First-principles data

rhombohedral WNbTa2C3 (space group R3m), neutral tungsten-on-tantalum antisite (WTa) (3-fold site), 28-site supercell
functional: DFT-r2SCAN
mean radial displacement of the defect's first coordination shell (positive outward): -0.017 Å
max. displacement of host atoms: 0.031 Å

Ir2Ta, (010) thin film, roughly 12 angstroms thick
functional: vdW-DF2
WF: 4.67 eV

cubic Pd13Te3 (space group Fd-3m)
functional: DFT-PBEsol
formation energy from the elements: -0.23 eV atom⁻¹

tetragonal Ti2Zr2GeSi (space group P4mm), neutral titanium-on-zirconium antisite (TiZr) (next to 1 Ge and 4 Si), 24-site supercell
functional: DFT-HSE06
electronic density of states near the Fermi level (within about 0.4 eV): 0.639 states/eV per atom

scheelite lutetium vanadate, strontium atom occupying a vanadium lattice site (Sr_V), substitution level 1/8
functional: DFT-PBEsol
computed max. energy gap near E_F: 1.793 eV
computed E_LUMO − E_HOMO: 0.000 eV
expt.: undoped LuVO4 (I41/amd): band gap = 3.76 eV (optical absorption)

SrCaSn2Te4 (space group P2/m), neutral Sn vacancy (site 1 of 2), 32-atom cell
functional: DFT-HSE06
computed max. energy gap near E_F: 1.675 eV
computed E_LUMO − E_HOMO: 0.000 eV

tetragonal YSrSe2F (space group P4/nmm), (100) facet, slab thickness = 6.1 Å
functional: DFT-HSE06
E_vac − E_VBM: 5.11 eV

trigonal InCdRbCl6 (space group P312), neutral hydrogen in an interstitial position (H_i), pure-element reservoirs, 27-atom supercell
functional: MACE-MPA-0 (machine-learned potential)
E_form: 1.05 eV

hexagonal SnIrLa (space group P-62m)
functional: DFT-r2SCAN
mean atomic volume: 23.1 Å³ per atom

hexagonal Hf3SrN4 (space group P63/mmc), phosphorus atom occupying a nitrogen lattice site (PN) (6-fold site), substitution level 1/24
functional: DFT-PBEsol
substitution energy E_sub: 2.94 eV

monoclinic BiInS2 (space group P21/m)
functional: DFT-PBEsol
mean atomic volume: 25.3 Å³ per atom

monoclinic Al4Ni4CoTi (space group Cm), (010) facet, slab thickness = 6.1 Å
functional: HISS
electronic density of states near the Fermi level (within about 0.2 eV): 0.379 states/eV per atom

GaAlSb2 (space group C222)
functional: DFT-HSE06
computed max. energy gap near E_F: 1.272 eV
computed E_LUMO − E_HOMO: 1.272 eV

monoclinic Ta2CaSrN2O4 (space group Pm)
functional: DFT-PBEsol
bulk modulus: 162 GPa

tetragonal NiFeCaAs2 (space group I-4m2)
functional: DFT-PBEsol
remark: not the ground state
aggregate shear-wave velocity V_S: 2.845 km/s
Debye temperature from elastic constants: 373.0 K

orthorhombic MgCa2PAs (space group Cmc21)
functional: GLLB-SC
computed band gap: 2.80 eV

monoclinic CuIr (space group C2/m), (100) facet, slab thickness = 10.7 Å
functional: DFT-HSE06
remark: doubtful: it includes the strain energy of another functional's geometry
γ_surf: 1.85 J/m^2

orthorhombic SnGeSSe (space group Pmmn), (100) facet, slab thickness = 4.0 Å
functional: DFT (LDA)
electron affinity χ: 3.88 eV

rhombohedral BiAuRb2Cs3Sb (space group R3m)
functional: BEEF-vdW
electron effective mass m*: 0.16 m_e

rhombohedral Co2IrRu2 (space group R3m), gold atom occupying a cobalt lattice site (AuCo) (next to 6 Co and 6 Ru), 25% Au doping
functional: DFT-PBEsol
cell length a: 2.657 Å
lattice constant c: 32.10 Å
⟨d_NN⟩ (dopant site, 12-fold coordination): 2.760 Å
change in average atomic volume: 5.365 %

monoclinic Ga2In3P2As3 (space group Cm), (010) facet, slab thickness = 4.1 Å
functional: HISS
E_vac − E_VBM: 5.94 eV

trigonal barium hydride nitride (Ba2NH) (space group P-3m1), arsenic atom occupying a nitrogen lattice site (AsN), substitution level 1/9
functional: DFT (LDA)
remark: doubtful: it includes the strain energy of another functional's geometry
substitution energy E_sub: 0.50 eV

tetragonal Ag2Au2Sr (space group I4/mmm)
functional: DFT-HSE06
computed band gap: 0.00 eV

rhombohedral YLaAsSb (space group R3m)
functional: DFT-PBEsol
electronic density of states near the Fermi level (within about 0.4 eV): 0.191 states/eV per atom

Co3LiGa2 (space group P4/mmm)
functional: DFT-r2SCAN
remark: doubtful
net spin moment: 0.33 μB/atom

hexagonal BiInNi2 (space group P-6m2), germanium atom occupying a bismuth lattice site (GeBi) (site 1 of 2), substitution level 1/9
functional: DFT-HSE06
remark: doubtful: it includes the strain energy of another functional's geometry
substitution energy E_sub: -0.25 eV

tetragonal PdV4S8 (space group I-4m2), neutral sulfur vacancy (Vac_S) (3-fold site), pure-element reservoirs, 26-atom supercell
functional: PET-OMAD-S (machine-learned potential)
remark: doubtful: the cell, or its vacuum, may be too small for this result
E_form: 1.69 eV

CoPtSe4, neutral Se-on-Co antisite in a sheet, 36-atom cell
functional: DFT-r2SCAN
electronic density of states near the Fermi level (within about 0.4 eV): 0.582 states/eV per atom

D024 Pd3Zr (space group P63/mmc)
functional: DFT-PBEsol
mean atomic volume: 15.6 Å³ per atom
expt.: volume = 15.74 Å³/atom (diffraction)

CaF2-type iron disilicide
functional: DFT-r2SCAN
cell length a: 5.343 Å
crystal density: 4.877 g/cc
nearest-neighbor distance averaged over all atoms: 2.314 Å
minimum nearest-neighbour distance: 2.314 Å
expt.: a = 5.43 Å (γ, cubic CaF2 type, metastable phase); FeSi2 (β, Cmce): density = 4.93 g/cm³ (300 K)

CuSn2As3 (space group Cc), (010) surface, 6.2 Å film
functional: DFT (LDA)
remark: doubtful: it includes the strain energy of another functional's geometry
γ_surf: 0.73 J/m^2

hexagonal RhTiP (space group P-62m), (10-10) facet, slab thickness = 10.8 Å
functional: HSEsol
electronic density of states near the Fermi level (within about 0.2 eV): 0.462 states/eV per atom